We ran r2SCAN+rVV10 on monoclinic CaCl4Ge in C2/m and found that its unit-cell edge length a is 13.46 Å, its cell parameter along the b axis is 3.975 Å, its cell length c is 6.904 Å, its D_calc is 2.662 g/cm³, its nearest-neighbor distance averaged over all atoms is 2.686 Å and its mean separation ⟨d⟩ between germanium and its 6 closest neighbors is 2.686 Å. We ran r2SCAN+rVV10 on HPbSeBr in C2/m and found that its unit-cell edge length a is 11.54 Å, its cell parameter along the b axis is 4.338 Å, its cell length c is 9.091 Å, its D_calc is 6.000 g/cm³, its nearest-neighbor distance averaged over all atoms is 2.198 Å and its angle between the a and c axes of the conventional cell is 116.7 °. Experimentally, SnS2 (berndtite-4H, P63mc) at ambient pressure has a = 3.65, c = 11.8 Å. Experimentally, SnS2 (α) at ambient pressure has a density of 4.5 g/cm³. We ran r2SCAN+D3(BJ) on 4H-tin(IV) sulfide (at 6 GPa) and found that its unit-cell edge length a is 3.588 Å, its cell length c is 10.92 Å, its D_calc is 4.987 g/cm³, its nearest-neighbor distance averaged over all atoms is 2.534 Å, its shortest S–neighbor distance in the first coordination shell is 2.533 Å and its maximum first-shell S–neighbour separation r_max is 2.537 Å. When orthorhombic Mn5Pt in Cmmm is calculated with DFT (PBEsol) (remark: doubtful), the unit-cell edge length a is 3.622 Å, the cell parameter along the b axis is 10.90 Å, the cell length c is 3.574 Å, the D_calc is 11.05 g/cm³ and the nearest-neighbor distance averaged over all atoms is 2.520 Å. When hexagonal HgP2 in P6_3/mmc is calculated with rVV10, the unit-cell edge length a is 3.328 Å, the cell length c is 14.89 Å, the D_calc is 6.107 g/cm³, the nearest-neighbor distance averaged over all atoms is 2.633 Å, the shortest P–neighbor distance in the first coordination shell is 2.286 Å and the maximum first-shell P–neighbour separation r_max is 2.286 Å. As measured, unstrained Mn3Ge (D0_19, P63/mmc) has a = 5.347 Å (composition Mn3.4Ge). We ran r2SCAN meta-GGA on hexagonal Mn3Ge in P63/mmc (+1.6% biaxial strain in the (0001) plane) and found that its unit-cell edge length a is 5.540 Å, its cell length c is 4.371 Å, its D_calc is 6.787 g/cm³, its nearest-neighbor distance averaged over all atoms is 2.696 Å, its shortest Mn–neighbor distance in the first coordination shell is 2.696 Å and its maximum first-shell Mn–neighbour separation r_max is 2.805 Å. When monoclinic F4K2OSTe in Cm is calculated with r2SCAN meta-GGA (remark: doubtful: two programs disagree under PBEsol), the unit-cell edge length a is 12.54 Å. We ran r2SCAN meta-GGA on tetragonal Al2GaN3 in I-4m2 (-3% uniaxial strain along [001]) and found that its unit-cell edge length a is 3.158 Å, its cell length c is 12.81 Å, its D_calc is 4.307 g/cm³, its nearest-neighbor distance averaged over all atoms is 1.896 Å, its shortest Al–neighbor distance in the first coordination shell is 1.885 Å and its maximum first-shell Al–neighbour separation r_max is 1.891 Å. Measurements on Kr (solid, Fm-3m) at ambient pressure find a density of 3.09 g/cm³ (solidified gas). When cubic krypton in Pm-3n (at 6 GPa) is calculated with HSE06+D3, the unit-cell edge length a is 6.333 Å, the D_calc is 4.383 g/cm³, the nearest-neighbor distance averaged over all atoms is 3.260 Å, the shortest Kr–neighbor distance in the first coordination shell is 3.166 Å, the maximum first-shell Kr–neighbour separation r_max is 3.878 Å and the relative volume change is -45.59 %. When Ga2PN in P4/mmm is calculated with r2SCAN meta-GGA, the unit-cell edge length a is 3.354 Å, the cell length c is 4.738 Å, the D_calc is 5.747 g/cm³, the nearest-neighbor distance averaged over all atoms is 2.369 Å and the mean separation ⟨d⟩ between gallium and its 6 closest neighbors is 2.371 Å. Measurements on NbS (P63/mmc) find a = 3.32, c = 6.46 Å (NiAs type, 298 K). We ran r2SCAN meta-GGA on NiAs-type niobium monosulfide and found that its unit-cell edge length a is 3.298 Å, its cell length c is 6.628 Å, its D_calc is 6.647 g/cm³, its nearest-neighbor distance averaged over all atoms is 2.524 Å, its shortest S–neighbor distance in the first coordination shell is 2.524 Å and its maximum first-shell S–neighbour separation r_max is 2.524 Å. We ran HSE06 hybrid DFT on monoclinic yttrium pentaphosphide in P2_1/m (+0.8% uniaxial strain along [010]) and found that its unit-cell edge length a is 4.938 Å, its cell parameter along the b axis is 9.460 Å, its cell length c is 5.337 Å, its D_calc is 3.321 g/cm³, its nearest-neighbor distance averaged over all atoms is 2.295 Å and its shortest Y–neighbor distance in the first coordination shell is 2.935 Å. We ran r2SCAN meta-GGA on Mg4Al in Immm and found that its unit-cell edge length a is 3.123 Å, its cell parameter along the b axis is 4.318 Å, its cell length c is 15.57 Å, its D_calc is 1.964 g/cm³ and its nearest-neighbor distance averaged over all atoms is 3.029 Å. We ran r2SCAN meta-GGA on trigonal F6KNaTi in P312 and found that its unit-cell edge length a is 5.631 Å, its cell length c is 5.372 Å, its D_calc is 2.521 g/cm³, its nearest-neighbor distance averaged over all atoms is 2.008 Å, its shortest F–neighbor distance in the first coordination shell is 1.876 Å and its maximum first-shell F–neighbour separation r_max is 1.876 Å. Experiment gives unstrained HfO2 (tetragonal, P42/nmc) a density of 10.1 g/cm³. We ran r2SCAN meta-GGA on HfO2 in Pca21 (-2% biaxial strain in the (001) plane) and found that its unit-cell edge length a is 5.142 Å, its cell parameter along the b axis is 4.930 Å, its cell length c is 5.125 Å, its D_calc is 10.76 g/cm³, its nearest-neighbor distance averaged over all atoms is 2.044 Å and its shortest Hf–neighbor distance in the first coordination shell is 2.013 Å. Experiment gives unstrained NbN (δ (NbN II), hexagonal, P63/mmc) a = 2.968, c = 5.535 Å (X-ray powder diffraction). Experiment gives unstrained NbN (δ, cubic, B1 (rock-salt), Fm-3m) a density of 8.47 g/cm³ (calculated from X-ray lattice constants). When δ′-NbN in P63/mmc (-0.5% biaxial strain in the (11-20) plane) is calculated with r2SCAN meta-GGA, the unit-cell edge length a is 2.961 Å, the cell length c is 5.552 Å, the D_calc is 8.389 g/cm³, the nearest-neighbor distance averaged over all atoms is 2.201 Å, the shortest N–neighbor distance in the first coordination shell is 2.201 Å and the maximum first-shell N–neighbour separation r_max is 2.207 Å. We ran r2SCAN meta-GGA on Hf2MoSiC4 in P3m1 (+1.5% uniaxial strain along [1-100]) and found that its unit-cell edge length a is 3.376 Å, its cell length c is 11.24 Å, its D_calc is 7.998 g/cm³, its nearest-neighbor distance averaged over all atoms is 2.003 Å, its shortest C–neighbor distance in the first coordination shell is 1.889 Å and its maximum first-shell C–neighbour separation r_max is 2.208 Å. We ran HSE06 hybrid DFT on Cd4HgS4Te in Imm2 (+1% biaxial strain in the (001) plane) and found that its unit-cell edge length a is 4.318 Å, its cell parameter along the b axis is 4.318 Å, its cell length c is 29.50 Å, its D_calc is 5.471 g/cm³, its nearest-neighbor distance averaged over all atoms is 2.594 Å and its shortest S–neighbor distance in the first coordination shell is 2.566 Å. When In3AuSb4 in I-42m is calculated with r2SCAN meta-GGA, the unit-cell edge length a is 6.369 Å, the cell length c is 13.28 Å, the D_calc is 6.342 g/cm³ and the nearest-neighbor distance averaged over all atoms is 2.738 Å. When SrPt3Ga2 in P6/mmm is calculated with r2SCAN meta-GGA, the unit-cell edge length a is 5.664 Å, the cell length c is 3.964 Å, the D_calc is 12.24 g/cm³ and the nearest-neighbor distance averaged over all atoms is 2.686 Å. When trigonal Ga2InPSb2 in P3m1 (at 2 GPa) is calculated with r2SCAN meta-GGA, the unit-cell edge length a is 4.224 Å, the cell length c is 10.48 Å, the D_calc is 5.423 g/cm³, the nearest-neighbor distance averaged over all atoms is 2.524 Å, the shortest Sb–neighbor distance in the first coordination shell is 2.606 Å and the maximum first-shell Sb–neighbour separation r_max is 2.773 Å. We ran r2SCAN meta-GGA on monoclinic Mg2N2Zn in C2/m and found that its unit-cell edge length a is 11.13 Å, its cell parameter along the b axis is 3.872 Å, its cell length c is 7.378 Å, its D_calc is 3.557 g/cm³, its nearest-neighbor distance averaged over all atoms is 1.974 Å and its angle between the a and c axes of the conventional cell is 123.5 °. As measured, unstrained Pd3Ti (Pm-3m) has a = 3.82 Å (diffraction). When L12 Pd3Ti (-1.5% biaxial strain in the (111) plane) is calculated with r2SCAN meta-GGA, the unit-cell edge length a is 3.867 Å, the D_calc is 10.54 g/cm³, the nearest-neighbor distance averaged over all atoms is 2.711 Å, the shortest Pd–neighbor distance in the first coordination shell is 2.711 Å, the maximum first-shell Pd–neighbour separation r_max is 2.758 Å and the strain along the (111) plane normal is 1.019 %. When monoclinic F2LaLu3N2Se2 in Cm (-0.5% biaxial strain in the (010) plane) is calculated with r2SCAN meta-GGA, the unit-cell edge length a is 13.19 Å, the cell parameter along the b axis is 3.816 Å, the cell length c is 9.505 Å, the D_calc is 7.859 g/cm³, the nearest-neighbor distance averaged over all atoms is 2.372 Å and the shortest N–neighbor distance in the first coordination shell is 2.162 Å. When hexagonal AgCuGa2Ti2 in P-6m2 (at 12 GPa) is calculated with r2SCAN meta-GGA, the unit-cell edge length a is 4.220 Å, the cell length c is 5.514 Å, the D_calc is 7.941 g/cm³, the nearest-neighbor distance averaged over all atoms is 2.515 Å and the mean Cu-site bond distance (CN = 11) is 2.681 Å. We ran HSE06 hybrid DFT on orthorhombic ordered Al1.5Ga0.5SbBi in Fmm2 (-1% uniaxial strain along [010]) and found that its unit-cell edge length a is 8.844 Å, its cell parameter along the b axis is 8.753 Å, its cell length c is 12.58 Å, its D_calc is 5.541 g/cm³, its nearest-neighbor distance averaged over all atoms is 2.689 Å and its shortest Al–neighbor distance in the first coordination shell is 2.676 Å. We ran HSE06 hybrid DFT on trigonal HgS3Se3Zn5 in P3m1 and found that its unit-cell edge length a is 3.988 Å, its cell length c is 19.61 Å, its D_calc is 5.290 g/cm³ and its nearest-neighbor distance averaged over all atoms is 2.416 Å. When Ti4TaV3Mn2 in Amm2 (+1% uniaxial strain along [100]) is calculated with r2SCAN meta-GGA, the unit-cell edge length a is 4.388 Å, the cell parameter along the b axis is 4.326 Å, the cell length c is 15.34 Å, the D_calc is 7.245 g/cm³, the nearest-neighbor distance averaged over all atoms is 2.550 Å and the shortest V–neighbor distance in the first coordination shell is 2.485 Å. When orthorhombic CaSe3Sn2 in Immm is calculated with r2SCAN meta-GGA, the unit-cell edge length a is 4.249 Å, the cell parameter along the b axis is 5.998 Å, the cell length c is 12.80 Å, the D_calc is 5.234 g/cm³, the nearest-neighbor distance averaged over all atoms is 2.988 Å and the mean separation ⟨d⟩ between calcium and its 6 closest neighbors is 2.984 Å. When tetragonal BaFS2Sc in P4/mmm is calculated with r2SCAN meta-GGA, the unit-cell edge length a is 5.106 Å, the cell length c is 4.154 Å, the D_calc is 4.070 g/cm³ and the nearest-neighbor distance averaged over all atoms is 2.510 Å. We ran r2SCAN meta-GGA on orthorhombic NbTi3 in Amm2 and found that its unit-cell edge length a is 9.221 Å, its cell parameter along the b axis is 3.132 Å, its cell length c is 4.827 Å, its D_calc is 5.635 g/cm³ and its nearest-neighbor distance averaged over all atoms is 2.813 Å. Measurements on unstrained TaS2 (3R, R3m) find a = 3.32, c = 17.9 Å. Measurements on unstrained TaS2 (phase not stated) find a density of 6.86 g/cm³. We ran r2SCAN+D3(BJ) on 3R-tantalum(IV) sulfide (+2% biaxial strain in the (0001) plane) and found that its unit-cell edge length a is 3.386 Å, its cell length c is 18.22 Å, its D_calc is 6.750 g/cm³, its nearest-neighbor distance averaged over all atoms is 2.483 Å, its shortest S–neighbor distance in the first coordination shell is 2.482 Å and its maximum first-shell S–neighbour separation r_max is 2.485 Å.